Calculated properties

NiZn (C2/m) by r2SCAN => small-sphere absorption in water over the 400–700 nm range 19 μm²/μm³, small-sphere absorption in water over the 700–1350 nm range 5.9 μm²/μm³
SrHfO3 (Cmcm) by HSE06 => computed smallest valence-to-conduction band separation at the same k-point 5.62 eV, computed electronic band gap E_g with SOC included 5.58 eV, computed minimum direct band gap with spin-orbit coupling 5.59 eV; vs experiment: SrHfO3 (Pnma): band gap 6.1 eV (film, spectroscopic ellipsometry); SrHfO3 (cubic perovskite, Pm-3m): band gap 6.1 eV
CuMnIrO6 (C2/c) by r²SCAN+U => C11 335 GPa, C12 116 GPa, C13 89.7 GPa, C22 290 GPa, C23 84.6 GPa, C33 182 GPa
Mg3Ag2Au2 (C2/m) by r2SCAN => unscreened free-electron (Drude) plasma energy 7.92 eV, unscreened plasma energy (minimum over polarisation directions) 7.63 eV, energy of the lowest plasmon mode 7.84 eV, −ε_1/ε_2 at 633 nm 1.2, solar energy absorption of an opaque layer 17 %, visible light transmittance of a 10 nm film 28 %
Ba3Sb2 (P-3m1) by r²SCAN+rVV10 => principal EFG component V_zz at the Sb site -0.54 ×10²¹ V/m², (V_xx − V_yy)/V_zz at the Sb site 0.00, Sb NQCC (absolute value) 7.09 MHz, highest-frequency Sb NQR line 2.13 MHz
K2Co3V2O8(OH)2 (C2/m) by r²SCAN+U shifted to the HSE06 gap => n_∞ 1.96, optical dielectric constant 3.84, 589 nm refractive index 2.02, long-wavelength refractive-index anisotropy 0.021, optical birefringence at 589 nm 0.026, Abbe number (ν_d) 20
Mg2Rh5ZnAs2 (P4/mbm) by r2SCAN => (ρλ)_max (worst transport axis) 43.6 ×10⁻¹⁶ Ω m²
Rb3Co2F9 (C2) by HSE06 => maximum absolute local magnetic moment on Co (atomic-sphere integration) 3.11 μ_B, maximum absolute local magnetic moment on F (atomic-sphere integration) 0.17 μ_B
Ta5Nb6Pt (Immm) by r2SCAN => C44 48.9 GPa, C55 57.1 GPa, C66 49.3 GPa
Ca2CeCl8 (C2/m) by HSE06 => computed smallest valence-to-conduction band separation at the same k-point 2.27 eV, computed electronic band gap E_g with SOC included 2.15 eV
Mg2(AsO4)F (Cc) by r2SCAN => n(F 2p) per atom summed over filled states 5.8, centre of gravity of the occupied F 2p states with respect to the top of the valence band -3.09 eV
Ti2PtGa2 (P4/mbm) by r2SCAN => colour parameter L* 78, CIE 1976 a* coordinate -2, color parameter b* 2, colour coordinate C* (CIELAB) 3
C10H17AuCuN6O (P-1) by r²SCAN+rVV10 => principal EFG component V_zz at the Cu site -8.06 ×10²¹ V/m², (V_xx − V_yy)/V_zz at the Cu site 0.27, Cu NQCC (absolute value) 42.9 MHz, highest-frequency Cu NQR line 21.7 MHz, principal EFG component V_zz at the O site 10.7 ×10²¹ V/m², (V_xx − V_yy)/V_zz at the O site 0.91
CuInO(PO4) (Pnma) by r²SCAN shifted to the HSE06 gap => n_∞ 1.78, optical dielectric constant 3.15, 589 nm refractive index 1.80, long-wavelength refractive-index anisotropy 0.078, optical birefringence at 589 nm 0.096, Abbe number (ν_d) 36
CsPbMnCl6 (P1) by HSE06 => computed VBM–CBM gap 1.9 eV
MoTe2O7 (P2_1/c) by r²SCAN shifted to the HSE06 gap => refractive index (589 nm, 37° from c) 2.15, index of refraction for b-polarized light (589 nm) 2.23, refractive index at 589 nm in a direction 43° from the a axis 2.26